First-principles data

Formula  Symmetry  Theory  Bulk modulus [GPa]  lab value
MgO6Sn2Zn  R3  DFT-r2SCAN  164  -
NbCuSi  P4/nmm  DFT-r2SCAN  195  -
AlIr2  Pnma  DFT-r2SCAN  280  -
fluorite-type cobalt disilicide  -  r2SCAN+rVV10  201  CoSi2 (Fm-3m): bulk modulus 158 GPa (298 K, 660 Å film on Si(100), from fitted C11 and C12, Brillouin scattering)
ScZr3TaC5  R3m  DFT-r2SCAN  228  -
YAM  P2_1/c  r2SCAN+rVV10  145  -
Ag3Ni3O8Te  C2/m  DFT-r2SCAN  116  -
AlBe4Ir  F-43m  r2SCAN+rVV10  194  -
FeMnO6Ti2  P1  DFT-r2SCAN  182  -
IrNTi3  Imma  DFT-r2SCAN  213  -
indium tantalate  Pbcn  DFT-r2SCAN  219  InTaO4 (P2/c): bulk modulus 179 GPa (powder, X-ray diffraction under pressure)
La2Al2Sn  P4/mbm  DFT-r2SCAN  56  -
trititanium pentoxide  C2/m  r2SCAN+rVV10  186  -
CdMg2Se5Zn2  Imm2  r2SCAN+rVV10  57  -
MnO4SiZn  R-3  r2SCAN+U  113  -
Ni5O8  R-3m  DFT-r2SCAN  134  -
K2Mo9Se9  P6_3/m  DFT-r2SCAN  27  -
In23Sc8Zn  P4/mmm  DFT-r2SCAN  66  -
Hg15Cd16RuO16Se16  P1  DFT-r2SCAN  56  -
AgIrF6  R-3  DFT-r2SCAN  20  -
alpha-platinum dibismuthide  -  DFT-r2SCAN  90  -
GaInS4Zn  I-4  r2SCAN+rVV10  47  -
InNZr2  P6_3/mmc  DFT (LDA)  154  -
ordered inverse spinel magnesium gallate  P4_122  DFT-r2SCAN  198  MgGa2O4 (spinel, Fd-3m): bulk modulus 192 GPa (single crystal, 298 K, calculated from measured stiffnesses)